DFT results

When the (0001) surface of Dy5Tl3 [P63/mcm] is calculated with r²SCAN, the surface energy is 1.0 J/m2.
When Mg₃TeSe₂ [Cc, monoclinic] is calculated with r2SCAN+rVV10, the enthalpy of formation is -1.3 eV per atom.
We ran r²SCAN on the (001) face of ordered Co₃Ge₀.₅Si₀.₅ [P4/mmm, tetragonal] and found that its surface energy is 2.2 J/m2.
We ran r2SCAN+U on Ba3Ru2O9 [R-3m] and found that its shear elastic modulus is 49 GPa and its Young's modulus is 127 GPa.
When matlockite-type BiOBr is calculated with HSE, the calculated bandgap energy is 3.1 eV. As measured, it has a band gap of 2.83 eV (powder, diffuse reflectance).
When Ba2FeUO6 [Fm-3m] is calculated with r2SCAN+U, the shear elastic modulus is 73 GPa and the Young's modulus is 188 GPa.
When SnO₂ [P3₂21, trigonal] is calculated with HSEsol, the calculated lowest direct bandgap is 3.64 eV, the density ρ is 4.86 g/cm³ and the energy relative to the most stable decomposition products is 422 meV per atom. As measured, SnO2 (P42/mnm) has a density of 7 g/cm³ (288 to 298 K). As measured, SnO2 (rutile, P42/mnm) has a band gap of 3.8 eV (powder, UV-vis-NIR diffuse reflectance).
When chalcopyrite BeSnAs₂ (start: r²SCAN) is calculated with GW (G0W0@r2SCAN), the calculated bandgap energy is 1.5 eV.
When CuHg2AlSe4 [I-4] is calculated with the study of doping limits (r2SCAN+rVV10, against HSE06's band edges), the n-type dopability limit below the conduction-band minimum (CBM) is -0.02 eV and the p-type Fermi-level pinning energy above the valence-band maximum is 0.18 eV.
When BaNb4O6 [P4/mmm] is calculated with r²SCAN, the incompressibility is 203 GPa.
When the (11-21) face of ThCo₃Si₂ [P6/mmm, hexagonal] is calculated with r²SCAN, the surface energy is 1.8 J/m2.
We ran G0W0@r2SCAN (with r2SCAN's spin-orbit coupling added) on Ag2CdSiSe3S [Cm] and found that its calculated spin-orbit-corrected G0W0 minimum direct gap is 1.74 eV and its calculated energy of the minimum direct gap above Eg in G₀W₀ with SO coupling is 0.08 eV.
When the (0001) surface of Mg2Hg7 [P-3m1] is calculated with r²SCAN (remark: on (0001), next to Hg), the r²SCAN co-adsorption energy of adjacent H₂O fragments is 1.18 eV.
When SnSbTe₃ [P2₁/m, monoclinic] is calculated with r2SCAN+rVV10, the density ρ is 6.36 g/cm³, the energy relative to the most stable decomposition products is 8 meV per atom, the cohesive energy per atom is 2.90 eV per atom and the D(EF) is 0.52 per eV per atom.
We ran r²SCAN on Pd₂Pt₃ [I4/mmm, tetragonal] and found that its incompressibility is 230 GPa.
We ran r²SCAN on Ag₂HgSiSe₃S [Cm, monoclinic] and found that its incompressibility is 46 GPa.